Calculated properties

[GW (G0W0@PBEsol)] alpha-quartz SiO2 [P3221]: theoretical band gap = 8.71 eV; vs measured: band gap = 9.0 eV (quartz, approximate)
[DFT (PBE)] AuPS4(100) slab [I-4], film thickness 13.1 Å: theoretical band gap = 0.57 eV
[PBEsol+D3(BJ)] InGa4AlN6 [P3]: theoretical band gap = 1.80 eV
[HSE06@PBE] Y4S3O3 [Pnc2]: theoretical band gap = 3.77 eV
[PW91] Au3Ag(010) slab [C2/m], film thickness 4.3 Å: theoretical band gap = 0.00 eV
[HSE06@PBE] Sn4SSe2Te [Pm], sheet, 2 layers: theoretical band gap = 0.66 eV
[PW91] vacancy-ordered double perovskite K2PtBr6: theoretical band gap = 1.07 eV
[HSE06@PBE] InAs, thin (110)-oriented layer, around 9 angstroms thick, outermost arsenic swapped out for antimony: theoretical band gap = 1.15 eV
[BLYP] CdBiO2Br [P21/m]: theoretical band gap = 2.66 eV; vs measured: CdBiO2Br (alloy, I4/mmm): band gap = 2.76 eV (nanostructure, diffuse reflectance)
[hybrid DFT (HSE06)] B3P2N [Cmcm]: theoretical band gap = 0.26 eV
[DFT (r2SCAN)] MgInAlO4 [R3m], (11-20) surface, 5.0 Å film: theoretical band gap = 2.22 eV
[HSE06@PBE] wurtzite AlN [P63mc], (10-10) surface, 16.2 Å film: theoretical band gap = 4.04 eV; vs measured: bulk AlN (wurtzite, P63mc): band gap = 6.28 eV (300 K)